Hf2CN [R-3m], +3% biaxial strain in the (11-20) plane by revTPSS => electronic density of states near the Fermi level (within about 0.2 eV) 0.238 states/eV per atom, mean magnitude of the group velocity on the Fermi surface 8.663 10⁵ m/s
rock-salt InAs [Fm3̄m] by DFT-PBEsol => electronic density of states near the Fermi level (within about 0.2 eV) 0.565 states/eV per atom, mean magnitude of the group velocity on the Fermi surface 8.434 10⁵ m/s, total-energy difference E − E_P4/mmm -206.6 meV atom⁻¹
Na3Bi2 [C2/c], +2.4% uniaxial strain along [100] by DFT-PBE (remark: doubtful) => electronic density of states near the Fermi level (within about 0.2 eV) 0.301 states/eV per atom
Fe [Fm-3m] by LDA+SOC (remark: doubtful) => electronic density of states near the Fermi level (within about 0.2 eV) 1.601 states/eV per atom, mean magnitude of the group velocity on the Fermi surface 3.784 10⁵ m/s
YSc₂N₃ [P3̄m1], biaxially strained by -2% in the (101̄0) plane by DFT (LDA) => electronic density of states near the Fermi level (within about 0.2 eV) 0.036 states/eV per atom
Nb3Co2NiSi3 [P3m1] by DFT (LDA) => electronic density of states near the Fermi level (within about 0.2 eV) 0.522 states/eV per atom
HfTi₃Si₃Ge [Pm], biaxially strained by -1.6% in the (010) plane by DFT-PBEsol => electronic density of states near the Fermi level (within about 0.2 eV) 0.263 states/eV per atom, strain energy per atom 7.689 meV atom⁻¹, mean in-plane stress σ∥ (positive = tensile) -4.783 GPa
VSn2S3Se3 [P3m1], -1.2% uniaxial strain along [1-100] by PBE+D3(BJ) => electronic density of states near the Fermi level (within about 0.2 eV) 0.236 states/eV per atom, spin polarization ratio near the Fermi energy 73.35 %, largest local magnetic moment (spin contribution) 1.226 μ_B, strain energy per atom 0.963 meV atom⁻¹, applied uniaxial stress (σ > 0 for tension) -1.214 GPa
TiNbCo₄Al₂ [P4/mmm] by AM05 => electronic density of states near the Fermi level (within about 0.2 eV) 0.616 states/eV per atom, spin polarization ratio near the Fermi energy 44.27 %, largest local magnetic moment (spin contribution) 0.747 μ_B
Au₃In₄Sn₂ [P3̄m1], P3̄m1 ordering, 67% unlike pairs by DFT-PBE => electronic density of states near the Fermi level (within about 0.2 eV) 0.356 states/eV per atom
CaCu5-type LaCo₅, biaxially strained by +2% in the (0001) plane by vdW-DF2 => electronic density of states near the Fermi level (within about 0.2 eV) 1.679 states/eV per atom, spin polarization ratio near the Fermi energy -81.38 %, largest local magnetic moment (spin contribution) 1.487 μ_B; vs experiment: unstrained LaCo5 (P6/mmm): ordered moment = 1.76 μB (for Co, 293 K, time-of-flight neutron powder diffraction)
Fe3Si [Fm-3m] by DFT (r2SCAN) => electronic density of states near the Fermi level (within about 0.2 eV) 0.668 states/eV per atom, mean magnitude of the group velocity on the Fermi surface 4.213 10⁵ m/s, spin polarization ratio near the Fermi energy -28.29 %, largest local magnetic moment (spin contribution) 2.607 μ_B; vs experiment: ordered moment = 1.35 μB (DO3 ordered, for Fe, polarized neutron diffraction)
HfZrN2 [P4/mmm], +1.6% biaxial strain in the (001) plane by LAK => electronic density of states near the Fermi level (within about 0.2 eV) 0.307 states/eV per atom, mean magnitude of the group velocity on the Fermi surface 10.20 10⁵ m/s
1T-PtSe₂ by DFT (LDA) (remark: doubtful) => electronic density of states near the Fermi level (within about 0.2 eV) 0.248 states/eV per atom, mean magnitude of the group velocity on the Fermi surface 4.410 10⁵ m/s
Si2CGe [P3m1], at 8 GPa by DFT-PBE => electronic density of states near the Fermi level (within about 0.2 eV) 0.324 states/eV per atom
Sr₂ZrMoO₆ [P4/mmm] by DFT-PBEsol => electronic density of states near the Fermi level (within about 0.2 eV) 0.272 states/eV per atom
InCuOTe [Pmm2] by WC+SOC => electronic density of states near the Fermi level (within about 0.2 eV) 0.297 states/eV per atom, mean magnitude of the group velocity on the Fermi surface 3.895 10⁵ m/s
CrNbO₄ [Cmmm], +2.25% strain applied along the [010] axis by DFT-PBE => electronic density of states near the Fermi level (within about 0.2 eV) 0.169 states/eV per atom, spin polarization ratio near the Fermi energy 93.06 %, largest local magnetic moment (spin contribution) 2.327 μ_B, strain energy per atom 5.277 meV atom⁻¹, applied uniaxial stress (σ > 0 for tension) 6.590 GPa
MoNbTe₄ [P6̄m2] by DFT-PBE => electronic density of states near the Fermi level (within about 0.2 eV) 0.560 states/eV per atom
Au₃Ag₃Sb₂ [P6̄m2] by DFT-PBEsol => electronic density of states near the Fermi level (within about 0.2 eV) 0.286 states/eV per atom
δ-AuSn [P6₃/mmc], shear strain of +4.5% between the [0001] and [112̄0] directions by DFT-PBE => electronic density of states near the Fermi level (within about 0.2 eV) 0.342 states/eV per atom, mean magnitude of the group velocity on the Fermi surface 11.28 10⁵ m/s, strain energy per atom 3.482 meV atom⁻¹, shear stress τ 1.087 GPa
Co₄GeSi [C2/m], constrained to the Pt₄GeSi lattice by DFT (r2SCAN) => electronic density of states near the Fermi level (within about 0.2 eV) 0.637 states/eV per atom, spin polarization ratio near the Fermi energy -5.60 %, largest local magnetic moment (spin contribution) 1.500 μ_B
MoVN₂ [P6̄m2], constrained to the MoNbN₂ lattice by rSCAN => electronic density of states near the Fermi level (within about 0.2 eV) 0.519 states/eV per atom, mean magnitude of the group velocity on the Fermi surface 3.061 10⁵ m/s
LaTiO₂Te [P4/mmm] by LAK => electronic density of states near the Fermi level (within about 0.2 eV) 0.352 states/eV per atom, spin polarization ratio near the Fermi energy 62.12 %, largest local magnetic moment (spin contribution) 0.544 μ_B
B19 MoIr [Pmma], +2% uniaxial strain along [010], other dimensions held by DFT (r2SCAN) => electronic density of states near the Fermi level (within about 0.2 eV) 0.673 states/eV per atom, mean magnitude of the group velocity on the Fermi surface 5.722 10⁵ m/s, strain energy per atom 11.01 meV atom⁻¹, applied uniaxial stress (σ > 0 for tension) 11.63 GPa
B2 CuZr, -1% strain applied along the [110] axis by LAK => electronic density of states near the Fermi level (within about 0.2 eV) 1.453 states/eV per atom, mean magnitude of the group velocity on the Fermi surface 2.744 10⁵ m/s
TiTaSi4 [Amm2] by DFT (r2SCAN) => electronic density of states near the Fermi level (within about 0.2 eV) 0.391 states/eV per atom
LaPbAlNbO₆ [F4̄3m], biaxially strained by -1% in the (111) plane by vdW-DF-cx => electronic density of states near the Fermi level (within about 0.2 eV) 0.497 states/eV per atom
Ir by DFT (LDA) => electronic density of states near the Fermi level (within about 0.2 eV) 0.881 states/eV per atom, mean magnitude of the group velocity on the Fermi surface 8.148 10⁵ m/s
W₅Mo₂ [Fmmm], biaxially strained by +0.75% in the (100) plane by DFT-PBE => electronic density of states near the Fermi level (within about 0.2 eV) 0.500 states/eV per atom, strain energy per atom 3.249 meV atom⁻¹, mean in-plane stress σ∥ (positive = tensile) 4.269 GPa
Pd₆Si₂Ge [P6̄] by DFT-PBEsol => electronic density of states near the Fermi level (within about 0.2 eV) 0.210 states/eV per atom
Ru₅Ir [P6̄m2] by DFT (LDA) (remark: doubtful: the k-mesh, or the interpolation on it, may be too coarse) => electronic density of states near the Fermi level (within about 0.2 eV) 0.801 states/eV per atom